Calculated properties

B2 NiSi (Pm-3m, #221) | r²SCAN | volume 11.0 Å³ per atom; vs experiment: NiSi (Pnma): volume = 12.15 Å³/atom (diffraction)
CuGa5O8 (F-43m, #216) | r²SCAN+U | shear modulus 74 GPa | Young's modulus 197 GPa
Cr2WO6 (Pbcn, #60) | r²SCAN+U+rVV10 | formation energy -2.26 eV per atom
InSn2S4 (C2/m), (20-1) surface | r²SCAN+rVV10 | surface energy 0.15 J/m²
MgSiAsP (I212121) | r²SCAN+rVV10 | bulk modulus 73 GPa
6H-SiC (P63mc) | G0W0@r²SCAN | electrons' onset of fast impact ionisation by G0W0 8.85 eV | theoretical band gap by G0W0, as the ionisation rates use it 3.26 eV | holes' onset of fast impact ionisation by G0W0 6.9 eV | lifetime of electrons 15 eV above the conduction bottom by G0W0 1.12 fs; vs experiment: band gap = 2.86 eV (α (mainly 6H), 298 K)
Ho6ScSe8 (Fm-3m, #225), (100) facet | r²SCAN | surface energy 0.58 J/m²
Ca2Ga2SeS4 (P-3m1) | rev-vdW-DF2 | magnetic moment 0.00 μB per atom
Sb2TeSe2 (R-3m, #166) | r²SCAN+rVV10 | density 6.05 g/cm³ | energy above competing phases 48 meV/atom | cohesive energy 2.87 eV/atom
Er6Ga2Al (Pnma, #62), wavelength: 633, thickness: 10 | r²SCAN+rVV10 | mean absorption of a small sphere in water from 400 to 700 nm 17.8 μm² per μm³ | mean absorption of a small sphere in water from 700 to 1350 nm 5.2 μm² per μm³ | mean ε2 of the transitions between bands from 800 to 2500 nm 37.1
Pb5Se6 (C2/m) | r²SCAN+rVV10 | density 7.77 g/cm³ | energy above competing phases 107 meV/atom | cohesive energy 3.39 eV/atom | states at Fermi level 0.54 per eV per atom
CaAl2O4 (P21/m, #11) | r²SCAN | lattice thermal conductivity along a at 300 K by the Boltzmann equation in r2SCAN 21.61 W/(m K) | lattice thermal conductivity along b at 300 K by the Boltzmann equation in r2SCAN 16.26 W/(m K) | lattice thermal conductivity along c at 300 K by the Boltzmann equation in r2SCAN 12.48 W/(m K) | free path beyond which half of the heat is carried at 300 K by the Boltzmann equation in r2SCAN 40.7 nm | mean lattice thermal conductivity with one isotope of each element at 300 K by the Boltzmann equation in r2SCAN 16.82 W/(m K) | share of the heat-carrying phonons' scattering that is by four-phonon collisions at 300 K by the Boltzmann equation in r2SCAN 3.5 %
Sn3O4 (P21/c, #14) | r²SCAN+rVV10 | formation energy -1.65 eV per atom
BeGaON (Pca21, #29) | HSE06 | theoretical least direct gap 4.85 eV | density 4.97 g/cm³ | energy above competing phases 170 meV/atom
CrVO4-type VPO4 (Cmcm), temperature: 600 | Boltzmann equation in PET-OMat, on a structure that the potential relaxed and DFT didn't | mean width of the phonons, as a share of their frequency, at 600 K by the Boltzmann equation in a learned potential 2.48 % | share of the lattice thermal conductivity that is tunnelling between modes at 600 K by the Boltzmann equation in a learned potential 5.70 % | share of the heat-carrying phonons' scattering that is by four-phonon collisions at 600 K by the Boltzmann equation in a learned potential 8.1 % | free path beyond which half of the heat is carried at 600 K by the Boltzmann equation in a learned potential 15.7 nm
NaPrZn7Al (Pmm2) | r²SCAN | volume 18.8 Å³ per atom
Ca4Bi2O9 (P-3c1) | r²SCAN+rVV10 | bulk modulus 114 GPa
HoScO3 (Pnma) | HSE06 (remark: 4f moments left out) | magnetic moment 0.00 μB per atom
HgGa4Sb4Te (R3m, #160) | r²SCAN | electronic permittivity by r2SCAN 16.83
NaLuTi2O6 (Pmn21, #31) | r²SCAN | shear modulus 88 GPa | Young's modulus 227 GPa
Zr3GaN (Cmcm, #63) | anisotropic Eliashberg theory in r²SCAN | superconducting temperature by anisotropic Eliashberg theory in r2SCAN, with any correction for spin-orbit coupling 0.4 K
ilmenite-type MgGeO3 | Boltzmann equation in r²SCAN | share of the lattice thermal conductivity that is tunnelling between modes at 300 K by the Boltzmann equation in r2SCAN 2.17 % | ratio of the lattice thermal conductivity in r2SCAN at 300 K in the best direction to that in the worst 1.26 | lattice thermal conductivity in r2SCAN at 300 K in the worst direction 14.44 W/(m K) | mean width of the phonons, as a share of their frequency, in r2SCAN at 300 K 1.2 % | mean lattice thermal conductivity at 300 K by the Boltzmann equation in r2SCAN 16.96 W/(m K)
HfZnAl2 (P4/mmm), (100) surface | r²SCAN+rVV10 | surface energy 2.02 J/m²
CdAlSbTe (Pmn21, #31) | HSEsol | volume 31.0 Å³ per atom
MnFe (Pm-3m) | r²SCAN | magnetic moment 0.00 μB per atom
BaZnSi (P63/mmc, #194) | r²SCAN | volume 26.8 Å³ per atom; vs experiment: volume = 26.90 Å³/atom (diffraction)
Hg2CdTeSe2 (I-4m2, #119) | HSE06 (remark: without spin-orbit coupling) | theoretical band gap 0.23 eV
columbite-type CdV2O6 | HSEsol | magnetic moment 0.00 μB per atom
Na5Cu3(HAsO4)(AsO4)3 (P1, #1) | r²SCAN+U | density 3.99 g/cm³ | energy above competing phases -14 meV/atom
AgAlTe2 (I-42d) | r²SCAN | lattice thermal conductivity along a at 300 K by the Boltzmann equation in r2SCAN 1.65 W/(m K) | lattice thermal conductivity along b at 300 K by the Boltzmann equation in r2SCAN 1.65 W/(m K) | lattice thermal conductivity along c at 300 K by the Boltzmann equation in r2SCAN 1.58 W/(m K) | free path beyond which half of the heat is carried at 300 K by the Boltzmann equation in r2SCAN 67.2 nm | mean lattice thermal conductivity with one isotope of each element at 300 K by the Boltzmann equation in r2SCAN 1.63 W/(m K) | share of the heat-carrying phonons' scattering that is by four-phonon collisions at 300 K by the Boltzmann equation in r2SCAN 24.0 %
CoTi2O5 (Cmcm) | HSE06 | highest vibration at Γ, without the longitudinal shift, in HSE06 793 cm⁻¹ | scattering efficiency of the strongest Raman line above 50 cm⁻¹ in HSE06 599.9 10⁻⁹ per cm and steradian | scattering efficiency of all the Raman lines above 50 cm⁻¹, longitudinal ones aside, in HSE06 2792.1 10⁻⁹ per cm and steradian | share of the strongest Raman line in the spectrum's area, in HSE06 21 %
Ge3MoO6 (C2/c, #15) | r²SCAN+rVV10 | density 4.47 g/cm³ | energy above competing phases 224 meV/atom | cohesive energy 5.09 eV/atom